Calculated properties

With DFT (PBEsol), we obtain for Ga4PN3 in P-43m (biaxially strained by +1% in the (111) plane) a mean atomic volume of 14 Å³ per atom. With EAM (force field), we obtain for AgCu in P4/mmm (uniaxial strain ∥ [001]: -1.5%) a mean atomic volume of 15 Å³ per atom. Calculations on ordered Sr0.5Ca0.5WO4 in I-4 (at p = 15 GPa) with DFT (PBEsol) yield a mean atomic volume of 12 Å³ per atom. Calculations on 4H-ZnS with PET-MAD-S 1.6 (machine-learned potential) yield a mean atomic volume of 20 Å³ per atom. Measurements on ZnS (P63mc) find a volume of 19.81 Å³/atom (4-layer polytype, diffraction). With PET-MAD-S 1.6 (machine-learned potential), we obtain for Pb2SnHgTe4 in P4/mmm (biaxially strained by +1.5% in the (110) plane) a mean atomic volume of 34 Å³ per atom. With r²SCAN+D3(BJ), we obtain for ordered In0.5Ga0.5S0.25Se0.75 in P3m1 (biaxially strained by +1% in the (0001) plane) a mean atomic volume of 27 Å³ per atom. With r2SCAN meta-GGA, we obtain for TaHfW2N4 in Pmm2 (Pmm2-ordered, unlike-pair fraction 44%) a mean atomic volume of 11 Å³ per atom. With SevenNet-l3i5 (machine-learned potential), we obtain for Al3As2Sb in Imm2 a mean atomic volume of 26 Å³ per atom.